{"formula": "MoRh₂", "sg": "P6₃/mmc, hexagonal", "xc": "GGA-PBEsol", "remark": "without LO-TO splitting", "highest Γ-point phonon frequency [cm⁻¹]": 238}
{"formula": "Ag₄Au₂TaNbS₈", "sg": "P4̄m2, tetragonal", "xc": "DD-r2SCANH", "calculated band gap [eV]": 2.71}
{"formula": "V₆PtCd", "sg": "Pm3̄, cubic", "xc": "GGA-PBEsol", "longitudinal sound velocity v_l (polycrystalline) [km s⁻¹]": 5.909, "speed of sound (shear waves, polycrystal) [km s⁻¹]": 3.104, "Debye temperature derived from elastic moduli [K]": 429.9}
{"formula": "La₂GaSe", "sg": "R3̄m, rhombohedral", "xc": "GGA-PBEsol", "ρ(300 K) [μΩ-cm]": 74.7}
{"formula": "MgZnO2", "sg": "P-6m2", "case": "+1% biaxial strain in the (10-10) plane", "xc": "rigid-ion Morse (force field)", "strain energy per atom [meV/atom]": 1.014, "mean in-plane normal stress in the tension-positive convention [GPa]": 1.454}
{"formula": "NaGaH₄", "sg": "Cmcm, orthorhombic", "xc": "r²SCAN", "calculated band gap [eV]": 5.33}
{"formula": "SbTeBr", "sg": "P2₁/m, monoclinic", "xc": "r2SCAN+D3(BJ)", "atomic volume [Å^3/atom]": 34.0}
{"formula": "Zr4V3CrGe4", "sg": "C2/m", "xc": "GGA-PBEsol", "enthalpy of formation [eV/atom]": -0.69}
{"formula": "Mg₄RhAg", "sg": "P4/mmm, tetragonal", "xc": "PET-OMAD-S (machine-learned potential)", "C44 [GPa]": 57.38, "polycrystalline Poisson's ratio ν (Hill average)": 0.266, "longitudinal sound velocity v_l (polycrystalline) [km s⁻¹]": 4.734, "speed of sound (shear waves, polycrystal) [km s⁻¹]": 2.673, "Debye temperature derived from elastic moduli [K]": 339.5}
{"formula": "K₂ZnPbO₄", "sg": "P2/m, monoclinic", "xc": "r²SCAN", "enthalpy of formation [eV/atom]": -1.42}
{"formula": "ZrTa₂GaC₂", "sg": "P6₃mc, hexagonal", "xc": "SCAN", "remark": "doubtful: it includes the strain energy of another functional's geometry", "enthalpy of formation [eV/atom]": -0.70}
{"formula": "Hf₂TiMnAl₃", "sg": "P6mm, hexagonal", "case": "+2% [112̄0] uniaxial strain", "xc": "r²SCAN", "remark": "doubtful; without LO-TO splitting", "highest Γ-point phonon frequency [cm⁻¹]": 462}
{"formula": "RbCl", "sg": "P63/mmc", "xc": "TPSS", "remark": "doubtful: it includes the strain energy of another functional's geometry", "energy difference ΔE vs. the rock salt (B1) structure [meV/atom]": 26.51}
{"formula": "NaOsO₃", "sg": "R3̄c, rhombohedral", "xc": "GGA-PBEsol", "largest local magnetic moment (spin contribution) [μ_B]": 0.692, "expt.": "NaOsO3 (Pnma): ordered moment = 1 μB (for Os, by neutrons and x-rays)"}
{"formula": "Cu₃RhAl₄", "sg": "Cmmm, orthorhombic", "xc": "LDA", "atomic volume [Å^3/atom]": 12.6}
{"formula": "CaAuCuSi₂", "sg": "F222, orthorhombic", "xc": "LDA", "DOS within ~0.4 eV of E_F [states/eV per atom]": 0.318}
{"formula": "GeC", "sg": "P6̄m2, hexagonal", "case": "(0001)-plane biaxial strain: -2%", "xc": "HSEsol", "calculated min. direct gap [eV]": 2.828}
{"formula": "MgBe₃O₄", "sg": "P6₃mc, hexagonal", "xc": "r²SCAN", "atomic volume [Å^3/atom]": 8.0}
{"formula": "PtPd₃", "sg": "I4/mmm, tetragonal", "xc": "WC", "atomic volume [Å^3/atom]": 14.8}
{"formula": "SrPb₅Se₆", "sg": "C2/m, monoclinic", "xc": "PET-OMat-S (machine-learned potential)", "enthalpy of formation [eV/atom]": -0.81}
{"formula": "MoNbPd₄", "sg": "Pmmm, orthorhombic", "xc": "PET-OMAD-S (machine-learned potential)", "atomic volume [Å^3/atom]": 14.9}
{"formula": "InNbO4", "sg": "C2/m", "xc": "GGA-PBEsol", "remark": "without LO-TO splitting", "highest Γ-point phonon frequency [cm⁻¹]": 882, "expt.": "InNbO4 (P2/c): highest zone-centre phonon = 817 cm⁻¹ (powder, Raman spectroscopy)"}
{"formula": "LaCoIn5", "sg": "P4/mmm", "xc": "HSE", "atomic volume [Å^3/atom]": 23.3}
{"formula": "ZnSbP", "sg": "I2₁2₁2₁, orthorhombic", "case": "cell parameters taken from ZnAsP", "xc": "MACE-MPA-0 (machine-learned potential)", "lowest optical phonon frequency at Γ (imaginary shown as negative) [cm⁻¹]": 43.59}
{"formula": "Pd₁₀CoNi", "sg": "I4/mmm, tetragonal", "xc": "r²SCAN", "remark": "without LO-TO splitting", "highest Γ-point phonon frequency [cm⁻¹]": 246}
{"formula": "hexagonal CdTe", "case": "under uniaxial strain of +1% in the [0001] direction, other dimensions fixed", "xc": "sX-LDA", "calculated band gap [eV]": 1.30, "expt.": "CdTe (P63mc): band gap = 1.47 eV (film, UV-Vis absorption)"}
{"formula": "3R-ZrCl₂", "xc": "HSE06+D3", "atomic volume [Å^3/atom]": 21.6, "expt.": "volume = 21.33 Å³/atom (diffraction)"}
{"formula": "InGa₂Zn", "sg": "Pmmm, orthorhombic", "xc": "SevenNet-l3i5 (machine-learned potential)", "remark": "doubtful: it relaxed to a cell whose proportions differ from the given one's by over 8%", "incompressibility [GPa]": 47}
{"formula": "NbGe₂", "sg": "I4/mmm, tetragonal", "xc": "optB88-vdW", "C13 [GPa]": 61.44, "C33 [GPa]": 257.3, "C44 [GPa]": 124.8, "polycrystalline Poisson's ratio ν (Hill average)": 0.183, "longitudinal sound velocity v_l (polycrystalline) [km s⁻¹]": 5.756, "speed of sound (shear waves, polycrystal) [km s⁻¹]": 3.585}
{"formula": "Mn₂FePb", "sg": "P4/mmm, tetragonal", "xc": "r²SCAN", "remark": "doubtful", "atomic volume [Å^3/atom]": 16.9}
{"formula": "CaCu₂SiS₄", "sg": "I4̄2m, tetragonal", "xc": "GGA-PBEsol", "atomic volume [Å^3/atom]": 19.2}
{"formula": "LaLiBi₂", "sg": "P4/nmm, tetragonal", "case": "cell parameters taken from LaPdBi₂", "xc": "HSE", "remark": "without LO-TO splitting", "highest Γ-point phonon frequency [cm⁻¹]": 372}